Calculated properties

According to r2SCAN+rVV10, Mn substituting for Ni in NiSi2 (Fm-3m) (1 in 8) has a density of states within about 0.4 eV of the Fermi level of 0.224 states/eV per atom. At the MACE-MPA-0 (machine-learned potential) level, Pt2SSe7Ta2 (Pm) (remark: doubtful: it includes the strain energy of another functional's geometry) shows an energy of formation of -0.53 eV per atom. At the DFT (LDA) level, a neutral vacancy on the scandium sublattice (VSc) (next to 3 Se and 3 Te) in GeSc2Se2Te2 (R3m) (calculated in a cell of 28 atoms) shows a density of states within about 0.4 eV of the Fermi level of 0.276 states/eV per atom. At the PBE+D3(BJ) level, a neutral vacancy on the chlorine sublattice (VCl) in cadmium dichloride (R-3m) (calculated in a cell of 48 atoms) shows a computed widest gap near the Fermi level of 2.358 eV and a computed gap between filled and empty levels of 0.251 eV. Experimentally, undoped CdCl2 (R-3m) has a band gap of 6.4 eV (single crystal, near-normal-incidence reflectance). At the PBE+rVV10L level, a (010)-oriented ordered PdGe0.5Si0.5 surface (Pmc2_1) (18.5 Å slab) (remark: doubtful: it includes the strain energy of another functional's geometry) shows a surface energy of 1.72 J/m². At the HSE06@PBE level, a (0001) slab of quartz (silicon(IV) oxide) (P3_221) (5.5 Å slab) shows a computed smallest direct gap of 5.411 eV. In experiments on bulk SiO2 (P42/mnm), the optical gap is 8.75 eV (single crystal, 290 K, optical absorption threshold). At the DFT (r2SCAN) level, neutral oxygen in an interstitial position (O_{i}) in GeSeSn2Te2 (P3m1) (calculated in a cell of 24 atoms) shows a largest shift of a host atom of 1.014 Å. At the DFT (PBEsol) level, metallic silver (Fm-3m) shows a volume of 16.6 Å³ per atom. Experimentally, it has a volume of 17.05 Å³/atom (293 K, diffraction). At the PBEsol+D3 level, a neutral Zn vacancy in MgZnO2 (P4/mmm) (under +3% of biaxial strain in the (001) plane, 32-atom cell) (remark: doubtful) shows a net spin moment of the cell of 0.424 μB and a largest spin moment on one atom of 0.053 μB. According to DFT (PBEsol), neutral carbon in an interstitial position (C_{i}) in B1 indium mononitride (calculated in a cell of 32 atoms) has a largest shift of a host atom of 0.648 Å. At the DFT (r2SCAN) level, a sheet of NbWTe4 (remark: doubtful) shows a density of states within about 0.4 eV of the Fermi level of 0.487 states/eV per atom. At the vdW-DF-cx level, yttrium tritelluride (Cmcm) (remark: doubtful: it includes the strain energy of another functional's geometry) shows an energy of formation of -0.98 eV per atom.